Crystal  Symmetry  System  Method  Remark  Volume per atom [Å3/atom]  experimental value
Sn2ZrSe4Te2  P3m1  -  rVV10  -  29  -
GeO2  C2/m  -  PET-MAD-S 1.6 (machine-learned potential)  -  10  GeO2 (P42/mnm): volume = 9.21 Å³/atom (diffraction)
Pd3Eu2  Immm  -  HISS  -  23  -
Sn4PbS2Se3  Imm2  at 1 GPa  HISS  -  27  -
GaNiF6  R-3  -  DFT-PBEsol  doubtful  11  -
RbCs3Te2  P-4m2  at a pressure of 0.5 GPa  DFT-PBEsol  -  53  -
HgCdSTe  Cm  -  hybrid DFT (HSE06)  -  30  -
MoNb3W4  Cm  (001) biaxial strain, ε = +0.75%  r²SCAN+D3(BJ)  -  16  -
InRb3H6  Fm-3m  -  WC  -  19  -
PbGe4S2Se3  R3m  -  hybrid DFT (HSE06)  -  23  -
MgZrSc2  Pmm2  -  OFR2  -  23  -
PtRh2YB  P4/mmm  -  PET-OMat-S (machine-learned potential)  -  15  -